Computed values

Compound, Space group, measured, Method, Pressure shift rate of the highest-frequency vibrational mode [cm-1/GPa], γ_i of the highest-frequency mode, Minimum Grüneisen coefficient of vibrational modes with wavenumbers of at least 50 cm-1, B_0 [GPa]
trigonal BiSiTe3, P-31m, -, r2SCAN+rVV10, 3.5, 0.14, -0.2, 21
orthorhombic BiMn2O2(PO4), Pnma, -, r2SCAN+U, 5.3, 0.42, -8.3, 88
cubic V3Co20B6, Fm-3m, -, r2SCAN, 4.3, 1.73, 0.9, 238
OsSe2, Pa-3, -, r2SCAN, 2.5, 1.55, 1.07, 171
rhombohedral Sr6BiAl(BO3)6, R-3, -, r2SCAN, 6.6, 0.43, -0.1, 87
cubic La3Sb5O12, I-43m, -, r2SCAN, 4.2, 0.36, 0.06, 58
tetragonal ordered In0.75Ga0.25Sb, I-42m, -, r2SCAN+rVV10, 6.7, 1.55, -0.5, 48
NZP-type SrTi4(PO4)6, -, -, r2SCAN, 4.3, 0.22, -2.2, 63
Y2Pd2In, P4/mbm, -, r2SCAN, 3.4, 1.74, 1.3, 91
monoclinic InSbS, C2/m, -, r2SCAN+rVV10, 2.7, 0.17, -0.2, 18
BaPdAs2, Cmcm, -, r2SCAN, 4.7, 1.72, 1.0, 71
rhombohedral LaSb5O12, R-3m, -, r2SCAN, 6.5, 0.74, -1.23, 91
trigonal Sc2TeO6, P321, -, r2SCAN, 4.9, 1.06, -0.6, 168
cubic PdGe2, Fm-3m, -, r2SCAN, 3.6, 2.37, 2.37, 111
C54 TiSi2, Fddd, "bulk modulus = 148.9 GPa (single crystal, Hill average of Nakamura's measured elastic constants)", r2SCAN, 4.8, 1.57, 0.74, 147
AuTaS2, P-6m2, -, r2SCAN, 5.0, 1.22, -0.4, 111